DFT results

1. Hf2ZrS6 [R-3]: optB88-vdW average volume per atom 22.5 Å3/atom
2. PtFeCoNi5 [Immm]: PET-OMat-S (machine-learned potential) average volume per atom 11.6 Å3/atom
3. ordered Mg0.75Zn0.25O [Pm-3m]: PBE average volume per atom 9.8 Å3/atom
4. TaS2 [R-3m]: vdW-DF2 average volume per atom 22.1 Å3/atom [lab value: TaS2 (Fmm2): volume 35.06 Å³/atom (diffraction)]
5. ordered Sn0.5Ge0.25Si0.25 [R3m]: PBE+D3 average volume per atom 28.9 Å3/atom
6. InAlO3 [R-3c]: SevenNet-l3i5 (machine-learned potential) average volume per atom 10.3 Å3/atom
7. HfC [P6_3/mmc]: PET-MAD-S 1.6 (machine-learned potential) average volume per atom 14.9 Å3/atom
8. Pb2TeSe [P4/mmm]: revPBE average volume per atom 33.6 Å3/atom
9. C [R-3m]: LDA average volume per atom 8.9 Å3/atom [lab value: C (Fd-3m): volume 5.67 Å³/atom (303 K, diffraction)]
10. Li2CPN [Fmm2]: PET-OMat-S (machine-learned potential) average volume per atom 18.6 Å3/atom
11. W3Re [Immm]: r2SCAN average volume per atom 15.7 Å3/atom
12. L11 NiCu [R-3m]: EAM (force field) average volume per atom 11.4 Å3/atom
13. ordered Mg0.5Zn0.5O [R3m]: rigid-ion Morse (force field) average volume per atom 11.9 Å3/atom
14. LaSn2Pb [P4/mmm]: PBE average volume per atom 28.9 Å3/atom
15. ordered Ge1.5Si1.5N4 [Imm2]: PBE average volume per atom 9.4 Å3/atom
16. LuAuGe [P6_3mc]: PBE average volume per atom 20.4 Å3/atom [lab value: volume 19.68 Å³/atom (diffraction)]